r2SCAN predicts that V2CrFe in Fm-3m (at the lattice parameters of V2MoFe) (remark: doubtful) has a c12 of 38.61 GPa, a c44 of 84.96 GPa, a maximum atom-resolved spin moment of 2.365 Bohr magnetons, a Poisson's ratio νH in the Hill approximation of 0.169, a longitudinal wave velocity of the polycrystalline aggregate of 5.858 km/s and a S-wave velocity of the polycrystalline material of 3.699 km/s.
LDA predicts that Ba3GeTe4 in P4/mmm has a strong-absorption onset (α = 10 μm⁻¹) of 1.222 eV, a reflectance at 589 nm of 26.55 %, a refractive index at 589 nm of 2.825, a k (589 nm) of 0.868, a refractive index at 193 nm of 1.309 and a k (193 nm) of 1.883.
r2SCAN predicts that Au3Ni5 in I-4m2 has a DOS within ~0.2 eV of EF of 1.177 states/eV per atom, a DOS spin polarization near EF of -73.28 % and a maximum atom-resolved spin moment of 0.709 Bohr magnetons.
SevenNet-l3i5+D3(BJ) (machine-learned potential) gives PtS2 in R-3m (6 GPa) a mean atomic volume of 19.3 Å^3/atom. Experimentally, PtS2 (P-3m1) at ambient pressure has a volume of 18.26 Å³/atom (diffraction).
BEEF-vdW predicts that RhNiAgIn3 in Amm2 (+1% biaxial strain in the (001) plane) has a mean atomic volume of 18.3 Å^3/atom.
HSE06 predicts that SiSTe in P2/m has a calculated E_gap of 0.00 eV.
r2SCAN predicts that VMo2NbO8 in P2/m (+0.5% (100) biaxial strain) has a calculated E_gap of 0.00 eV.
GW (G₀W₀@PBEsol) gives C8H6S2 in P21/c a calculated E_gap of 4.32 eV.
LDA predicts that HfZr2S5Te in P1 (P1 order with 44% unlike pairs) (remark: doubtful: it includes the strain energy of another functional's geometry) has a formation energy from the elements of -1.68 eV per atom.
MACE-MPA-0 (machine-learned potential) predicts that MnOs6Al5 in Cmmm has a mean atomic volume of 13.6 Å^3/atom.
PBEsol+U gives Rb2MnCl6 in Fm-3m (spins parallel) a total magnetic moment per atom of 0.33 μ_B/atom.
vdW-DF-C09 predicts that BaRh3Zn2 in P6/mmm (-1.2% biaxial strain in the (0001) plane) has a calculated E_gap of 0.00 eV.
HSE06 gives Ga2AlPAs2 in P3m1 (3 GPa) a calculated smallest direct gap of 2.103 eV.
r2SCAN gives NiAg2Sn3 in P3m1 a mean atomic volume of 21.1 Å^3/atom.
r2SCAN predicts that rhombohedral KNbO3 in R3m (+0.75% shear strain between [11-20] and [1-100]) has an E_strained − E_unstrained of 0.171 meV/atom and a σ_shear of 0.549 GPa.
LDA gives SiSe2 in P-3m1 an energy difference ΔE with respect to the P21/c phase of 15.99 meV/atom.
HSE06 predicts that CaZrSeO6 in P312 (+1.6% (11-20) biaxial strain) has a lattice parameter along the a axis of 5.247 Å, a lattice parameter c of 5.038 Å, a calculated density of 4.293 g/cm3, an average nearest-neighbor distance ⟨dNN⟩ of 1.900 Å, a shortest bond length from O to its first coordination sphere of 1.792 Å and a maximum first-shell O–neighbour separation r_max of 1.804 Å.
PET-OMat-S (machine-learned potential) predicts that HfZrTi2Pd4Cu4In4 in I-42m has a formation energy from the elements of -0.41 eV per atom.
PBEsol gives Ti5VAlC3 in R3m (+0.5% uniaxial strain parallel to [0001]) a DOS within ~0.2 eV of EF of 0.614 states/eV per atom, a DOS spin polarization near EF of 11.24 % and a maximum atom-resolved spin moment of 0.287 Bohr magnetons.
PET-OMat-S (machine-learned potential) predicts that Ag2Te2S in C2/m has a formation energy from the elements of -0.01 eV per atom.
HSE06 predicts that Sc5Co4Sb in P4/mmm (ferromagnetic configuration) has a calculated E_gap of 0.00 eV.
TPSS gives Ce2N2Cl5 in Cmmm (4 GPa) (remark: doubtful) a DOS within ~0.2 eV of EF of 0.870 states/eV per atom.
BEEF-vdW predicts that Hf3NbC3N in Amm2 has a DOS within ~0.2 eV of EF of 0.279 states/eV per atom.
PBEsol predicts that LiNbPt2 in P4/mmm has a mean atomic volume of 14.2 Å^3/atom.
r2SCAN+rVV10 predicts that CaRuPb2O6 in R3 (R3 configuration, 43% heteroatomic pairs) (remark: doubtful: it includes the strain energy of another functional's geometry) has a formation energy from the elements of -1.62 eV per atom.
SG4 gives Sr2CoGe in R3m (remark: doubtful) a ⟨vF⟩ of 2.612 10⁵ m/s.
SCAN gives K4NaLiB2P4 in Cm (3 GPa) a strong-absorption onset (α = 10 μm⁻¹) of 2.654 eV, a reflectance at 589 nm of 21.03 %, a refractive index at 589 nm of 2.694, a k (589 nm) of 0.000, a refractive index at 193 nm of 1.822 and a k (193 nm) of 1.207.
DD-PBE0 gives C6H12O6Re2S2 in P-1 a calculated E_gap of 4.54 eV.
PET-OMat-S (machine-learned potential) gives Mn2V3Pt2Ni3 in P4/mmm a softest optical mode frequency at q = 0 (negative if unstable) of 49.87 cm-1.
PBEsol gives AgRhSi2 in P21/m a bulk modulus B of 125 GPa.
rev-vdW-DF2 predicts that IBr3 in P-1 (4 GPa) has a calculated smallest direct gap of 0.608 eV.
r2SCAN+D3(BJ) predicts that Zr2TiS3Se3 in R3 (-1% uniaxial strain parallel to [11-20]) has an E_strained − E_unstrained of 0.953 meV/atom and a uniaxial stress σ (positive in tension) of -1.245 GPa.